compound, space group, system, method, remark, result, measured
CsRbPb2Sn2O7, P3, "ε_[1-100] = +2%, uniaxial", DFT (PBEsol), "doubtful: the cells may differ in a second way, such as a distortion that only some of them made, so their differences needn't come from the stated change", lattice constant c 8.590 Å; ρ 5.700 g cm⁻³; average nearest-neighbor distance ⟨dNN⟩ 2.152 Å; shortest Sn–neighbor distance in the first coordination shell 1.950 Å; longest Sn–neighbour distance in the first coordination sphere 1.980 Å; average Poisson strain -1.107 %, -
HfTiN2, P4/mmm, -, DFT (PBE), -, density of electronic states g(E) within roughly 0.2 eV on either side of the Fermi level 0.399 states/eV per atom; mean Fermi velocity ⟨vF⟩ 7.537 10⁵ m/s, -
LiFeF4, I41/amd, at 5 gigapascals, mBJ, not the ground state, largest atomic spin magnetic moment 4.313 μB, -
GaLu3O6, R3, -, MS2, doubtful: it includes the strain energy of another functional's geometry, E_f -3.1 eV atom⁻¹, -
ordered W0.75Mo0.25Se2, Pmm2, -, DFT (PBE), -, calculated smallest direct gap 1.067 eV, -
ordered Sn0.375Ge0.625, Pm, at 1 gigapascals, r2SCAN meta-GGA, -, cell length a 5.984 Å; b-axis lattice constant 4.231 Å; lattice constant c 16.95 Å; ρ 5.566 g cm⁻³; average nearest-neighbor distance ⟨dNN⟩ 2.534 Å; shortest Sn–neighbor distance in the first coordination shell 2.594 Å, -
GaAl5P3As3, P3m1, -, DFT-LDA, -, E_f -0.5 eV atom⁻¹, -
In3ScO6, R32, -, HSEsol, doubtful: it includes the strain energy of another functional's geometry, configurational energy (R3 ordering taken as zero) -0.522 meV per atom, -
Ag2Cu3NiAl2, R3m, at 3 gigapascals, DFT (PBE), -, volume 14 Å^3/atom, -
Cs2NaGaF6, Fm-3m, -, DFT (PBEsol), -, E_f -2.8 eV atom⁻¹, -
TiWO5, Amm2, +1.5% biaxial strain in the (010) plane, DFT (PBE), doubtful: the cell's symmetry or starting geometry may have kept it from a lower structure, calculated bandgap energy 0.0 eV, -
hcp Cu, P63/mmc, -, DFT (PBE), -, volume 12 Å^3/atom, Cu (Fm-3m): volume = 11.83 Å³/atom (diffraction)